Calculated properties

Within r²SCAN, MoTc2 (P63/mmc) is found to have a volume of 14.8 A^3/atom.

Within GGA-PBE, Rb3Lu2Br9 (P-3m1) is found to have a magnetization M of 0.00 μB per atom.

Gd3O2Cl5 (P21/m) was studied in r2SCAN+rVV10, where its volume equals 19.8 A^3/atom.

Within GGA-PBE, Sr3Pb5 (Cmcm) (no spin) is found to have an E_f of -0.45 eV/atom.

Within GGA-PBE, LiBiPd2O4 (P4/nmm) is found to have a volume of 13.5 A^3/atom. Experimentally, LiBiPd2O4 (P4/nmm) has a volume of 13.00 Å³/atom (diffraction).

rocksalt AgBr (Fm-3m) was studied in r²SCAN, where its density equals 6.44 g/cc, its E_hull (compound itself excluded from the hull) equals -146 meV per atom and its E_coh equals 2.56 eV/atom. When AgBr (Fm-3m) is measured, the density is 6.47 g/cm³ (single crystal, 293 K) and the cohesive energy is 118.7 kcal/mol, or 2.574 eV per atom (NaCl type).

Within r²SCAN, Sr2CrNbO6 (I4/m) is found to have a magnetization M of 0.00 μB per atom.

MnCoRhP (P4/nmm) was studied in r²SCAN, where its E_f equals -0.38 eV/atom.

Within r²SCAN, Ti3VNi4Sn4 (P-43m) is found to have a largest site-resolved magnetic moment of 1.60 μ_B, a μ_0M_s of 0.06 T, a magnitude of the spin polarization at the Fermi level of 92 % and a lowest energy among non-FM spin configurations, referenced to FM of 23 meV per magnetic atom.

Within r²SCAN, CsGaHP3O10 (P2/c) is found to have a density of 3.27 g/cc, an E_hull (compound itself excluded from the hull) of -7 meV per atom and an E_coh of 5.05 eV/atom. Experiment gives CsGaHP3O10 (orthorhombic) a density of 3.302 g/cm³ (calculated from X-ray cell).

Within r²SCAN, LiYCo2 (Pmma) is found to have a magnetization M of 0.00 μB per atom.

CrVO3 (R3c) was studied in GGA-PBE, where its largest site-resolved magnetic moment equals 2.11 μ_B, its μ_0M_s equals 0.24 T, its magnitude of the spin polarization at the Fermi level equals 100 % and its lowest energy among non-FM spin configurations, referenced to FM equals -160 meV per magnetic atom.

Cd2SnBi3 (C2/m) was studied in r²SCAN, where its volume equals 37.5 A^3/atom.

Within r2SCAN+rVV10, V4Se4S5I4 (P4/nmm) is found to have a theoretical bandgap energy of 0.93 eV.

Within r²SCAN, Mg2Ir2Ge (C2/c) is found to have a magnetization M of 0.00 μB per atom.

Bi2IBr (C2/m) was studied in r2SCAN+D4, where its density equals 6.82 g/cc.

Within r2SCAN+rVV10, Rb3Mg2PbBi3 (P2/c) is found to have a bulk modulus B of 21 GPa.

Na2Rh3PtB4 (C222) was studied in r²SCAN, where its density equals 6.99 g/cc, its E_coh equals 5.27 eV/atom and its N(EF) equals 0.172 per eV per atom.

CoV3O6 (P1) was studied in r2SCAN+U (remark: the magnetic order is undecided), where its largest site-resolved magnetic moment equals 2.53 μ_B and its μ_0M_s equals 0.23 T.

LaPd2Al2 (P4/nmm) was studied in r²SCAN, where its density equals 6.83 g/cc, its E_hull (compound itself excluded from the hull) equals 0 meV per atom, its E_coh equals 4.75 eV/atom and its N(EF) equals 0.71 per eV per atom.

NiMnO3 (Cmmm) was studied in r2SCAN+U, where its density equals 5.62 g/cc and its E_hull (compound itself excluded from the hull) equals 132 meV per atom.

Na7Cu4As4 (Pm) was studied in r²SCAN, where its E_f equals -0.39 eV/atom.

TiMnSb2 (P-3m1) was studied in r²SCAN, where its largest site-resolved magnetic moment equals 3.93 μ_B, its μ_0M_s equals 0.60 T, its magnitude of the spin polarization at the Fermi level equals 4 % and its lowest energy among non-FM spin configurations, referenced to FM equals 31 meV per magnetic atom.

BeCoSiO4 (I-4) was studied in r2SCAN+U, where its volume equals 10.4 A^3/atom.

RbKO (Pnma) was studied in r²SCAN, where its E_f equals -1.11 eV/atom.

Within r²SCAN, ordered W0.75Mo0.25Si2 (P4/mmm) is found to have an E_f of -0.35 eV/atom.

Within r2SCAN+rVV10, FeNi2Pt (P42/mmc) is found to have a volume of 12.1 A^3/atom.

Within GGA-PBE, Hf3Ta2Si3 (P63/mcm) is found to have a volume of 17.5 A^3/atom.

KLaAlF7 (P212121) was studied in r2SCANh, where its volume equals 13.9 A^3/atom.

Within r2SCAN+U, LiFe2F7 (C2/c) is found to have a largest site-resolved magnetic moment of 4.07 μ_B, a μ_0M_s of 0.00 T and a lowest energy among non-FM spin configurations, referenced to FM of -126 meV per magnetic atom.

Na2ZnS2 (Ibam) was studied in r²SCAN, where its density equals 2.79 g/cc, its E_hull (compound itself excluded from the hull) equals 10 meV per atom and its E_coh equals 3.08 eV/atom.

Cd2FeOCl5 (P2/m) was studied in r2SCAN+U, where its theoretical smallest direct band-gap energy Eg,dir equals 2.75 eV.